Calculated properties

According to GGA-PBE, Cr10DyLa [Immm] has a mean atomic volume of 16.3 Å³ per atom.
At the PET-OMat-S (machine-learned potential) level, Fe3Pb2 [R-3m] shows a mean atomic volume of 17.8 Å³ per atom.
According to GGA-PBEsol, AuInSi [I4mm] has a mean atomic volume of 19.1 Å³ per atom.
Measurements on AuBiSr (P63/mmc) find a volume of 28.80 Å³/atom (diffraction). According to GGA-PBE, AuBiSr [P63/mmc] has a mean atomic volume of 30.8 Å³ per atom.
At the r²SCAN level, TaPO [P21/c] shows a mean atomic volume of 14.4 Å³ per atom.
According to LDA, MoSe4Ta [P2/m] has a mean atomic volume of 20.0 Å³ per atom.
According to GGA-PBE, LiSbSe2 [I41/amd] (ε_biax = +1.5% in the (100) plane) has a mean atomic volume of 24.0 Å³ per atom.
In experiments on unstrained LaS (Fm-3m), the volume is 24.24 Å³/atom (diffraction). At the PET-OMat-S (machine-learned potential) level, rock-salt LaS [Fm-3m] (-1% biaxial strain in the (001) plane) shows a mean atomic volume of 25.0 Å³ per atom.
According to PET-OMat-S+D3(BJ) (machine-learned potential), GaAlSb2 [Cm] (+1.5% uniaxial strain along [010]) has a mean atomic volume of 29.2 Å³ per atom.
At the SevenNet-l3i5 (machine-learned potential) level, Zn3Sb2 [Pn-3m] shows a mean atomic volume of 25.5 Å³ per atom.
According to PBE+U, EuGe3Sn2 [Pbcm] has a mean atomic volume of 26.5 Å³ per atom.
At the SevenNet-0 (machine-learned potential) level, TiTaNbC3 [P-3m1] (P-3m1 order with 0% unlike pairs) shows a mean atomic volume of 11.0 Å³ per atom.
At the r²SCAN level, Hf4Si5W [R-3m] (P = 6 GPa) shows a mean atomic volume of 17.6 Å³ per atom.
According to PET-OMat-S (machine-learned potential), CoPt3Si8 [R-3m] has a mean atomic volume of 15.4 Å³ per atom.
At the PBE+D4 level, BrHg2N [R3m] shows a mean atomic volume of 24.4 Å³ per atom.
At the PET-OMat-S+D3(BJ) (machine-learned potential) level, double perovskite Ba2NbO6Sc shows a mean atomic volume of 14.2 Å³ per atom.
According to MACE-MPA-0 (machine-learned potential), NbO6RuSr2 [P4/mmm] (ε_biax = -4.5% in the (001) plane) has a mean atomic volume of 12.7 Å³ per atom.
According to MEAM (force field), CrFe2 [Fmmm] (+1% biaxial strain in the (001) plane) has a mean atomic volume of 11.9 Å³ per atom.
According to GGA-PBE, C3N5Nb6Zr2 [P3m1] (ε_biax = -1.5% in the (0001) plane) has a mean atomic volume of 11.5 Å³ per atom.
According to GGA-PBE, Al8CoCuRh2 [Cmmm] has a mean atomic volume of 16.4 Å³ per atom.
Experiment gives unstrained InN (P63mc) a volume of 15.39 Å³/atom (diffraction). According to PBE+D3(BJ), wurtzite InN (ε_biax = -0.75% in the (0001) plane) has a mean atomic volume of 16.0 Å³ per atom.
At the Stillinger-Weber (force field) level, Cd2SSe [P63mc] shows a mean atomic volume of 26.2 Å³ per atom.
According to SCAN, As2CdMg2 [P-3m1] has a mean atomic volume of 21.9 Å³ per atom.
At the r²SCAN level, CoNiPt2Si4 [Pm] shows a mean atomic volume of 13.4 Å³ per atom.